{"compound": "K2Se3", "space_group": "Cmc21", "method": "DFT (LDA)", "unit-cell parameter a [Å]": 7.373, "lattice constant b [Å]": 10.20, "unit-cell parameter c [Å]": 7.270, "density [g/cm³]": 3.828, "mean distance to the closest neighbouring atom [Å]": 2.741, "shortest center-to-vertex distance in the K coordination polyhedron [Å]": 3.188, "measured": "a = 7.692, b = 10.408, c = 7.717 Å (diffraction, on the paper's own axes), density 3.31 g/cm³ (directly measured, not X-ray density)"}
{"compound": "chromium sulfide bromide", "system": "free-standing 2D crystal, uniaxially strained in-plane by +1.2%, normal to a shortest lattice vector", "method": "DFT (r2SCAN)", "E_vac − E_VBM [eV]": 6.62}
{"compound": "SrAl2HfO6", "space_group": "R32, No. 155", "system": "under an applied pressure of 16 GPa", "method": "mBJ", "remark": "doubtful", "hole effective mass mh* harmonically averaged over directions [m_e]": 1.883}
{"compound": "Mo2ZrN3", "space_group": "P63/mmc, No. 194", "method": "PET-MAD-S 1.6 (machine-learned potential)", "incompressibility [GPa]": 257}
{"compound": "HfTiO4", "space_group": "Cmmm", "system": "on the lattice of GeTiO4", "method": "DFT (PBE)", "remark": "without LO-TO splitting", "maximum zone-center phonon frequency (no LO-TO splitting) [cm⁻¹]": 933}
{"compound": "molybdenum diselenide", "system": "free-standing 2D crystal, uniaxially strained in-plane by +0.5%, normal to a shortest lattice vector", "method": "PET-OMAD-S (machine-learned potential)", "remark": "without LO-TO splitting", "maximum zone-center phonon frequency (no LO-TO splitting) [cm⁻¹]": 356}
{"compound": "TiTaRe2", "space_group": "Pmmm", "method": "DFT (PBE)", "atomic volume [Å³/atom]": 15.7}
{"compound": "Ba3SrNb2O9", "space_group": "P-3m1, No. 164", "method": "BLYP", "computed band-gap energy [eV]": 2.98}
{"compound": "Tl3PBr6", "space_group": "Fm-3m, No. 225", "method": "DFT (PBE)", "effective mass of electrons [m_e]": 0.14}
{"compound": "chromium germanium telluride", "system": "free-standing 2D crystal", "method": "DFT (PBEsol)", "largest local spin magnetic moment μ_spin [μB]": 2.992}
{"compound": "Hf4SO7", "space_group": "P1, No. 1", "system": "under uniaxial strain of -2% in the [010] direction", "method": "SevenNet-l3i5 (machine-learned potential)", "atomic volume [Å³/atom]": 12.1}
{"compound": "Pb3S2Se", "space_group": "P-3m1, No. 164", "method": "DFT (PBE)", "isotropic shear modulus μ (Hill approximation) [GPa]": 30.31, "isotropic Young's modulus in the Voigt–Reuss–Hill (VRH) scheme [GPa]": 75.91, "C11 [GPa]": 89.20, "C12 [GPa]": 26.57, "C13 [GPa]": 37.51, "C33 [GPa]": 77.66}
{"compound": "cubic PbVO3", "system": "FM ordering", "method": "DFT (PBE)", "atomic volume [Å³/atom]": 11.9, "measured": "PbVO3 (P4mm): volume 13.45 Å³/atom (90 K, diffraction)"}
{"compound": "Sc4Ir7Co", "space_group": "C2/m, No. 12", "system": "under uniaxial strain of +2.4% in the [001] direction", "method": "MACE-MPA-0 (machine-learned potential)", "E_strain [meV per atom]": 6.148, "stress along the uniaxial loading direction (positive for tension) [GPa]": 4.955}
{"compound": "magnesium metasilicate", "space_group": "R3c, No. 161", "method": "DFT (PBEsol)", "hole effective mass mh* harmonically averaged over directions [m_e]": 1.795, "isotropic shear modulus μ (Hill approximation) [GPa]": 147.8, "isotropic Young's modulus in the Voigt–Reuss–Hill (VRH) scheme [GPa]": 365.4, "C11 [GPa]": 471.1, "C12 [GPa]": 157.1, "measured": "MgSiO3 (bridgmanite (perovskite)): shear modulus 175 GPa (polycrystal, 298 K, Brillouin scattering); MgSiO3 (phase not stated): Young's modulus 90 GPa (ceramic)"}
{"compound": "GaInAl2N4", "space_group": "P4/mmm, No. 123", "system": "under an applied pressure of 8 GPa", "method": "GLLB-SC", "computed band-gap energy [eV]": 2.60}
{"compound": "ZrTiCo2Sb2", "space_group": "P-4m2, No. 115", "method": "DFT (LDA)", "incompressibility [GPa]": 161}
{"compound": "rutile hafnium oxide", "method": "GW (G0W0 from PBE)", "computed band-gap energy [eV]": 5.54, "measured": "HfO2 (phase not stated): band gap 5.65 eV (300 K)"}
{"compound": "R-niobium pentoxide", "system": "biaxially strained by +1% in the (001) plane", "method": "HSE06@PBE", "remark": "doubtful: the result may owe much to the strain of another method's geometry", "computed band-gap energy [eV]": 4.26, "measured": "Nb2O5 (phase not stated): band gap 3.4 eV (n-type)"}
{"compound": "MnFePd3Ni3", "space_group": "Amm2", "method": "MACE-MPA-0 (machine-learned potential)", "lowest optical-branch frequency at the BZ center (negative for an imaginary mode) [cm⁻¹]": 98.03}
{"compound": "MgTiTa2O8", "space_group": "P2, No. 3", "method": "DFT (PBEsol)", "lowest optical-branch frequency at the BZ center (negative for an imaginary mode) [cm⁻¹]": 99.98}
{"compound": "Si3C2Ge", "space_group": "P3m1, No. 156", "system": "under an applied pressure of 6 GPa", "method": "DFT (PBEsol)", "atomic volume [Å³/atom]": 12.4}
{"compound": "GaAl2", "space_group": "I4/mmm", "system": "+1.6% uniaxial strain along [100], other dimensions held", "method": "DFT (PBEsol)", "remark": "doubtful: the k-mesh, or the interpolation on it, may be too coarse", "DOS near EF (about ±0.2 eV) [states/eV per atom]": 0.359, "mean Fermi velocity ⟨vF⟩ [10⁵ m/s]": 13.22, "E_strain [meV per atom]": 1.519, "stress along the uniaxial loading direction (positive for tension) [GPa]": 2.100}
{"compound": "GaHF2", "space_group": "P4/mmm, No. 123", "method": "SevenNet-0 (machine-learned potential)", "formation energy from the elements [eV per atom]": -1.55}